DFT results

The (0001) facet of tin(IV) oxide in P3_121, #152 (8.3 Å thick layer) was studied in DFT (PBEsol), where its E_vac − E_CBM equals 5.6 eV. As measured, SnO2 (P42/mnm) has an electron affinity of 4.8 eV.
Within DFT (PBE), the (11-20) facet of In2PAs in R3m, #160 (8.6 Å thick layer) is found to have an E_vac − E_CBM of 4.1 eV.
The (101) facet of bismuth oxyselenide in I4/mmm, #139 (11.2 Å thick layer) was studied in DFT (PBE), where its E_vac − E_CBM equals 3.2 eV.
A nanosheet of alpha-platinic oxide in P-3m1, #164 (1-layer) was studied in rev-vdW-DF2, where its E_vac − E_CBM equals 5.6 eV.
A nanosheet of nickel(II) metavanadate in C2/m, #12 (layer count 2) was studied in rev-vdW-DF2, where its E_vac − E_CBM equals 5.6 eV.
A nanosheet of In5GaTe2Se4 in Cm, #8 (layer count 2) was studied in DFT-LDA (remark: doubtful), where its E_vac − E_CBM equals 4.9 eV.
Within revPBE, the (110) facet of rock-salt NaCl (11.9 Å thick layer) is found to have an E_vac − E_CBM of 1.6 eV. In the lab, NaCl (Fm-3m) shows an electron affinity of 0.5 eV (single crystal, from Ag vacuum threshold minus Ag contact barrier, internal photoemission threshold).
Within DFT (PBE), the (11-20) facet of CdZnS2 in P3m1, #156 (7.9 Å thick layer) is found to have an E_vac − E_CBM of 3.9 eV.
Within DFT (PBE), the (11-20) facet of GaAl2P3 in P3m1, #156 (7.7 Å thick layer) is found to have an E_vac − E_CBM of 4.3 eV.
A nanosheet of 2H-tungsten(IV) sulfide in P6_3/mmc, #194 (layer count 3) was studied in HSE06@PBE, where its E_vac − E_CBM equals 3.7 eV. Experiment gives WS2 (R3m) an electron affinity of 3.62 eV (film, 1 layer, inverse photoemission with UPS).
Within HSE06@PBE, the (11-20) surface of Zn4S3Se in P3m1 (7.6 Å film) is found to have an E_vac − E_CBM of 3.0 eV.
A nanosheet of WMoTe2Se2 was studied in DFT (PBE), where its E_vac − E_CBM equals 3.5 eV.
Within AM05, the (11-20) facet of Li3LaCSe in P3m1, #156 (6.1 Å thick layer) is found to have an E_vac − E_CBM of 1.8 eV.
Within DFT (PBE), the (10-10) facet of hexagonal indium mononitride (9.3 Å thick layer) is found to have an E_vac − E_CBM of 4.8 eV. Experimentally, InN (P63mc) has an electron affinity of 5.8 eV (approximate).
Within HSE06@PBE, the (001) facet of monoclinic zirconium oxide in P2_1/c, #14 (7.8 Å thick layer) is found to have an E_vac − E_CBM of 2.6 eV. Measurements on ZrO2 (phase not stated) find an electron affinity of 2.07 eV.
Within HSE06 hybrid DFT, the (001) facet of cubic potassium tetrahydridoborate in F-43m, #216 (10.0 Å thick layer) is found to have an E_vac − E_CBM of 0.7 eV.
The (11-20) facet of Pb2SnSSe2 in P3m1, #156 (8.6 Å thick layer) was studied in DFT (PBE), where its E_vac − E_CBM equals 3.5 eV.
A sheet of skippenite (Bi2Se2Te) in R-3m (3 layers) was studied in DFT-LDA, where its E_vac − E_CBM equals 4.9 eV.
A sheet of GeSb2S2Te2 in R3m (1 layer) was studied in HSE06 hybrid DFT, where its E_vac − E_CBM equals 4.9 eV.
The (0001) facet of α-quartz germanium oxide (7.6 Å thick layer) was studied in RPBE, where its E_vac − E_CBM equals 5.1 eV.
Within DFT (PBEsol), the (11-20) facet of In2NAs in P3m1, #156 (7.7 Å thick layer) is found to have an E_vac − E_CBM of 4.6 eV.
Within DFT (PBE), the (10-10) surface of 2H-SiC in P63mc (10.7 Å film, hydrogen-capped) is found to have an E_vac − E_CBM of 2.2 eV.
The (110) facet of Cs2PtH6 in Fm-3m, #225 (12.5 Å thick layer) was studied in HSE06@PBE, where its E_vac − E_CBM equals 1.2 eV.
The (11-20) facet of wurtzite aluminium arsenide in P6_3mc, #186 (8.0 Å thick layer) was studied in DFT (PBEsol), where its E_vac − E_CBM equals 3.9 eV. Measurements on AlAs (zincblende, F-43m) find an electron affinity of 3.5 eV (298 K).